Simulation summary

Mo₃TiB₄ in Amm2 was studied in r2SCAN, where its bulk modulus equals 301 GPa.
Within r2SCAN, chromium diantimonide in Pnnm is found to have a maximum atomic magnetic moment μ_max of 3.10 Bohr magnetons, a Js of 0.00 T, a Fermi-level spin polarization magnitude of 0.00 % and an energy of the lowest non-ferromagnetic order relative to the ferromagnetic state of -71 meV per magnetic atom. In the lab, it shows an ordered moment of 1.94 μB (marcasite/loellingite type, for Cr, 4 K, neutron diffraction). In the lab, CrSb2 (I4/mcm) shows a saturation moment per atom of 0.4 μB (saturation moment).
Within r2SCAN+DMFT at 600 K with a fixed double counting, paramagnetic, CoCu₂SiO₅ in C2/m (double counting: fixed, bands: r2scan, kelvin: 600) is found to have a DMFT gap in the paramagnetic phase of 2.12 eV, a largest screened local moment along one axis from paramagnetic DMFT of 2.84 Bohr magnetons and a maximum DMFT instantaneous local moment √⟨m_z²⟩ of 2.86 Bohr magnetons.
Fe₂(C₂O₄)(HPO₄)₂·2H₂O in P1̄ was studied in derived from the RPA on the spins' coupling (on r2SCAN+U's orbitals), where its RPA stabilisation of the most favourable antiparallel state with respect to the ferromagnet equals 8 meV per magnetic atom.
Within r2SCAN, IrNi₂Sc₃ in P3̄m1 is found to have a bulk modulus of 133 GPa.
ZnAgPS₄ in Pna2₁ was studied in HSE06, where its total magnetic moment per atom equals 0.00 μ_B/atom.
Within r2SCAN with spin-orbit coupling, PtSr₂B₁₀ in Pbam is found to have an E_inv (r2SCAN, negative for inverted bands) of 0.22 eV.
GaInAsP in Cc was studied in r2SCAN+rVV10, where its atomic volume equals 23.8 Å³/atom.
Within r2SCAN, WTaO₅ in C2/c is found to have a total magnetic moment per atom of 0.00 μ_B/atom.
Ga₅Ni₃Sc₂ (010) in Cmc2₁ (no spin) was studied in r2SCAN, where its surface energy γ equals 1.43 J/m².
CaCu5-type Fe₅Y was studied in r2SCAN, where its atomic volume equals 14.9 Å³/atom. Experimentally, it has a volume of 13.90 Å³/atom (diffraction).
Within AFQMC on the volume (with the RPA's size correction), MgTeF₆ in R3̄ is found to have a V0 (AFQMC) of 14.42 Å³/atom and an AFQMC volume correction of 0.7 %.
Rb3ErF6 in Fm-3m was studied in r2SCAN+rVV10 (remark: 4f moments left out), where its total magnetic moment per atom equals 0.00 μ_B/atom.
Within r2SCAN+rVV10, Rb₂AsCl₅ in P2₁/c is found to have a modulus of elasticity in shear of 7 GPa and an elastic modulus of 19 GPa.
Within r2SCAN+U, Ni₄SrO₈ in R3̄m is found to have a maximum atomic magnetic moment μ_max of 1.68 Bohr magnetons, a Js of 0.00 T and an energy of the lowest non-ferromagnetic order relative to the ferromagnetic state of -3 meV per magnetic atom.
Co₃Mn₅ (221) in Cmmm was studied in r2SCAN, where its electron work function equals 4.61 eV.
Within r2SCAN, CoKH₃ in P6₃/mmc is found to have an atomic volume of 12.3 Å³/atom.
CaFeSi2O6 in C2/c was studied in HSE06, where its maximum atomic magnetic moment μ_max equals 3.49 Bohr magnetons, its Js equals 0.00 T and its energy of the lowest non-ferromagnetic order relative to the ferromagnetic state equals -2 meV per magnetic atom.
ScBi₃O₆ in R3̄ was studied in r2SCAN, where its bulk modulus equals 74 GPa.
ZnPdTi₄ (102) in P4/mmm was studied in r2SCAN, where its surface energy γ equals 2.08 J/m².
SiTeS in C2/m was studied in r2SCAN, where its computed electronic band gap equals 1.63 eV.
Within r2SCAN+U, zinc metavanadate in Pbcn is found to have a heat of formation of -2.20 eV per atom.
Within r2SCAN+rVV10, ScBr2Cl in C2/m is found to have a bulk modulus of 15 GPa.
Within r2SCAN, ZnNi₁₅Fe₄ in P4/mmm is found to have a total magnetic moment per atom of 1.12 μ_B/atom.
LiSnPO₅H in P1̄ was studied in HSE06, where its computed electronic band gap equals 3.93 eV.
Within r2SCAN, SnAuNi (112̄3) in P6₃/mmc (no spin) (remark: perhaps lowered by a distortion) is found to have a surface energy γ of 0.00 J/m².
hexafluoroethane in C2/m was studied in r2SCAN+D4, where its computed min. direct gap equals 10.41 eV.
Within r2SCAN+rVV10, Be(OH)2 in P212121 is found to have a computed electronic band gap of 6.17 eV.
AgTi₄C₃ in P6₃/mmc was studied in r2SCAN (remark: the magnetic order is undecided), where its maximum atomic magnetic moment μ_max equals 0.05 Bohr magnetons, its Js equals 0.03 T, its Fermi-level spin polarization magnitude equals 15 % and its energy of the lowest non-ferromagnetic order relative to the ferromagnetic state equals 1 meV per magnetic atom.
V2AlN in P63/mmc was studied in r2SCAN+DMFT at 600 K with a fixed double counting, paramagnetic, where its DMFT gap in the paramagnetic phase equals 0.0 eV, its effective mass enhancement from dynamical mean-field theory equals 1.28, its linear specific-heat coefficient γ (DMFT, per f.u.) equals 6.4 mJ/(mol K²), its maximum DMFT instantaneous local moment √⟨m_z²⟩ equals 1.81 Bohr magnetons and its largest screened local moment along one axis from paramagnetic DMFT equals 0.18 Bohr magnetons.
FeSi-type ruthenium monosilicide was studied in AFQMC on cohesion (with the RPA's size correction), where its cohesive energy from auxiliary-field quantum Monte Carlo equals 6.48 eV per atom and its fraction of the cohesive energy due to electron correlation equals 74 %.
Na4Sn3S8 in C2/c was studied in r2SCAN+rVV10, where its crystal density equals 3.26 g/cm3, its E_compound − E_competing phases equals 42 meV/atom and its crystal binding energy relative to isolated atoms equals 3.54 eV per atom. When it is measured, the density is 3.23 g/cm³ (monoclinic).